When VAtO5 (space group Cc, No. 9) is calculated with r2SCAN+rVV10, the energy separation between the two highest valence bands is 0.01 eV.
When the magnesium titanium fluoride MgTiF5 (space group C2/c, No. 15) is calculated with r2SCAN+U, the site-averaged Ti spin moment (incl. induced contributions) is 1 Bohr magnetons.
When Ca2HgSb (space group Amm2) is calculated with r2SCAN+rVV10, the plasma energy is 2.76 eV, the r.m.s. Fermi speed is 6.06 ×10⁵ m/s, the resistivity–mean free path product (ρλ) is 41.9 ×10⁻¹⁶ Ω m², the lowest Drude plasma frequency is 1.12 eV, the maximum plasma energy ħω_p is 4.49 eV and the product of bulk resistivity and mean free path (ρ0λ) along the optimal axis is 17.0 ×10⁻¹⁶ Ω m².
When the sodium lithium tungsten oxide Na3LiWO5 (space group P-1, No. 2) is calculated with r2SCAN shifted to the HSE06 gap, the absorption threshold for vertical transitions at α = 1 μm⁻¹ is 5.12 eV, the theoretical onset energy in excess of the band gap Eg is 0.07 eV, the absorption threshold for vertical transitions at α = 10 μm⁻¹ is 5.43 eV, the direct absorption coefficient at 589 nm is 0.00 per μm and the ideal PCE at 0.5 μm absorber thickness (direct transitions only) is 0.0 %.
When Rb3PmTb2Se6 (space group C2/m) is calculated with r2SCAN+rVV10 shifted to the HSE06 gap (remark: 4f levels left out), the absorption threshold for vertical transitions at α = 1 μm⁻¹ is 3.37 eV, the theoretical onset energy in excess of the band gap Eg is 0.70 eV, the absorption threshold for vertical transitions at α = 10 μm⁻¹ is 3.47 eV, the direct absorption coefficient at 589 nm is 0.00 per μm and the ideal PCE at 0.5 μm absorber thickness (direct transitions only) is 1.5 %.
We ran r2SCAN+rVV10 on the potassium zinc ruthenium chloride KZnRuCl6 (space group P312, No. 149) and found that its spontaneous magnetization is 0.051 T.
We ran r2SCAN meta-GGA on the Sc-Ti-Pd compound Sc2TiPd5 (space group Pbam, No. 55) and found that its NN Ti–Pd separation is 2.60 Å and its NN Sc–Pd separation is 2.75 Å.
When the Y-Mg-Ni-Ga compound Y2MgNi4Ga3 (space group P-4m2, No. 115) is calculated with r2SCAN meta-GGA, the Fermi-level density of states is 0.59 per eV per atom.
We ran r2SCAN meta-GGA on the Pd-Cu-Zn compound Pd7Cu2Zn2 (space group C2/m, No. 12) and found that its Re εr at 633 nm wavelength is -5.2 and its dielectric loss factor ε″ at 633 nm wavelength is 23.
We ran r2SCAN meta-GGA on beta-GaO(OH) (space group Pmn21) and found that its formation energy from the elements is -1.71 eV per atom. Experimentally, GaO(OH) (Pnma) has a formation enthalpy of -705.1 kJ/mol, or -1.827 eV/atom (powder, from solubility measurements and heat-capacity entropy).
We ran r2SCAN meta-GGA on the La-Sc-In compound La5ScIn6 (space group Immm, No. 71) and found that its ε″ (interband, 3 eV) is 11 and its ε″ (interband, 5 eV) is 6.0.
We ran r2SCAN meta-GGA on Cu2FeGeS4 (space group I-4, No. 82) and found that its formation energy from the elements is -0.47 eV per atom.
We ran r2SCAN+rVV10 on AgSb4Te7 (space group P-3m1, No. 164) and found that its Re εr at 633 nm wavelength is 12 and its dielectric loss factor ε″ at 633 nm wavelength is 48.
When Mn3Al10 (space group P63/mmc) is calculated with r2SCAN meta-GGA, the formation energy from the elements is -0.21 eV per atom.
When the strontium gold silicide SrAu4Si2 (space group Cmmm, No. 65) is calculated with r2SCAN meta-GGA, the Fermi-level density of states is 0.37 per eV per atom.
We ran r2SCAN+rVV10 on C14H20CoCuN4O12 (space group P-1, No. 2) and found that its net magnetization is 0.04 Bohr magnetons per atom.
When the Ba-Sr-Ca compound Ba2Sr6Ca3 (space group Immm, No. 71) is calculated with r2SCAN meta-GGA, the Fermi-level density of states is 0.90 per eV per atom.
When the Hf-Mn-Zn compound Hf5MnZn4 (space group P4/mmm, No. 123) is calculated with r2SCAN meta-GGA, the NN Hf–Mn separation is 2.74 Å and the NN Hf–Zn separation is 2.83 Å.
When FrPdTe (space group C2/m) is calculated with r2SCAN+rVV10, the reflectivity at 450 nm is 23 %, the reflectivity at 550 nm is 15 %, the reflectivity at 633 nm is 23 % and the reflectivity at 650 nm is 25 %.
When lithium hydrazinium fluoroberyllate (space group Pna21, No. 33) is calculated with r2SCAN+SOC, the energy separation of the spin-split valence bands is 0.00 meV and the SOC-induced conduction-band spin splitting is 0.00 meV.
When the calcium iridium oxide Ca2IrO4 (space group Pbca, No. 61) is calculated with r2SCAN meta-GGA, the bulk/shear modulus ratio is 3.29, the longitudinal wave velocity is 5.66 km/s, the sound velocity vT (shear mode) is 2.63 km/s, the mean acoustic wave velocity is 2.96 km/s, the θ_Debye is 379 K and the κ_min is 1.1 W/mK.
When FeRh2B (space group Pnma) is calculated with r2SCAN meta-GGA, the average QTAIM charge of Fe is 0.73 e, the average QTAIM charge of Rh is -0.31 e and the average QTAIM charge of B is -0.10 e.
When the Zr-Al compound Zr3Al5 (space group Cmcm, No. 63) is calculated with r2SCAN meta-GGA, the elastic modulus c11 is 209 GPa, the elastic modulus c12 is 60.7 GPa, the elastic modulus c13 is 70.8 GPa, the elastic modulus c22 is 218 GPa, the elastic modulus c23 is 58.2 GPa and the elastic modulus c33 is 204 GPa.
When Cs3Ag2CuF9 (space group P-3m1) is calculated with r2SCAN meta-GGA, the average volume per atom is 16.5 A^3/atom.
When the Ti-Mo-Al compound Ti3MoAl (space group Cmcm, No. 63) is calculated with r2SCAN meta-GGA, the Al quadrupolar coupling constant CQ (absolute value) is 0.975 MHz and the frequency of the uppermost Al NQR line is 0.286 MHz.
We ran r2SCAN meta-GGA on the scandium niobium carbide Sc2Nb3C4 (space group C2/m, No. 12) (remark: metallic, and in good metals electrons carry most of the heat) and found that its bulk/shear modulus ratio is 1.44, its longitudinal wave velocity is 8.05 km/s, its sound velocity vT (shear mode) is 4.83 km/s, its mean acoustic wave velocity is 5.35 km/s, its θ_Debye is 678 K and its κ_min is 1.8 W/mK.
We ran r2SCAN+rVV10 on the barium bismuth indium telluride Ba2BiInTe5 (space group Cmc21, No. 36) and found that its bandgap pressure coefficient αP is 2.6 meV/GPa, its theoretical change in band gap per unit volumetric strain is -0.09 eV, its theoretical dE_g^dir/d ln V is 0.38 eV and its bulk modulus −V(∂P/∂V) is 32.5 GPa.
When the Ni-Pt compound Ni7Pt (space group Fm-3m, No. 225) is calculated with r2SCAN meta-GGA, the spontaneous magnetization is 0.72 T and the spin polarisation P(EF) is -73 %.
We ran r2SCAN meta-GGA on YZrPd6 (space group P4/mmm) and found that its hyperbolic spectral bandwidth Δ(ħω) is 0.00 eV and its average interband contribution to Im(ε) in the 800–2500 nm range is 3.9.
We ran r2SCAN+rVV10 shifted to the HSE06 gap on Rb2HfBr4F2 (space group C2/m, No. 12) and found that its principal refractive index at 589 nm (axis inclined 51° to c) is 1.69, its refractive index for 589 nm light polarised at an angle of 38° to the a-axis is 1.84 and its refractive index along the b axis at 589 nm is 1.85.
We ran r2SCAN+U on Mn2(PO4)3 (space group R-3, No. 148) and found that its NN P–O separation is 1.52 Å and its NN Mn–O separation is 1.87 Å.
When the yttrium tin telluride Y5SnTe5 (space group C2/m, No. 12) is calculated with r2SCAN+rVV10, the bulk modulus K is 52 GPa.